Simulation summary

Compound & Symmetry & Case & Theory & Computed widest band gap in the vicinity of the Fermi level [eV] & Computed electronic gap between occupied and empty levels [eV] & experiment \\
\hline
CuCs$_{5}$Sb$_{2}$ & R-3m & neutral Sb on the Cu site, supercell size: 32 atoms & HSEsol & 1.189 & 1.189 & - \\
CdF$_{2}$ & P4$_{2}$/mnm & substitutional In impurity at the Cd site, 1 out of 8 & r2SCAN+SOC & 3.281 & 0.000 & undoped CdF2 (cubic fluorite, Fm-3m): band gap 8.0 eV \\
epsilon-InSe & P-6m2 & Zn substituting for Se (site 1 of 2), 1 in 16 & LDA & 0.218 & 0.000 & undoped InSe (P-6m2): band gap 1.31 eV (4 K, near-band-edge photoluminescence peak) \\
ordered PbS₀.₂₅Se₀.₂₅Te₀.₅ & P2/m & neutral Pb monovacancy (next to 1 S, 2 Se and 3 Te), supercell size: 32 atoms & HSE & 1.019 & 0.000 & - \\
kapellasite (H$_{6}$Cu$_{3}$ZnO$_{6}$Cl$_{2}$) & - & substitutional Fe impurity at the Cu site, 1 out of 6 & r2SCAN+rVV10 & 0.794 & 0.015 & - \\
SeO2 & Pmc21 & - & HSE & 4.777 & 4.777 & - \\
IrNaK$_{2}$H$_{6}$ & Fm-3m & substitutional Ti impurity at the Ir site, 1 out of 4 & LDA & 1.366 & 0.000 & - \\
MgGeP$_{2}$O$_{8}$ & C2/m & - & HSE & 5.536 & 5.536 & - \\
Cs2TlCl5 & I4mm & neutral Cs vacancy, 32-atom cell & r2SCAN+rVV10 & 2.572 & 0.000 & - \\
Sn3GeSi2 & I-4m2 & neutral O interstitial, 30-atom cell & HSE & 0.747 & 0.747 & - \\
spinel Mg$_{2}$SiO$_{4}$ & - & substitutional Ru impurity at the Mg site, 1 out of 8 & RS-DDH & 5.321 & 5.321 & undoped Mg2SiO4 (forsterite, Pnma): optical gap 7.5 eV (single crystal, onset of absorption, possibly excitonic, band gap may be higher, optical transmission) \\
SiP & - & sheet & HSE & 2.126 & 2.126 & - \\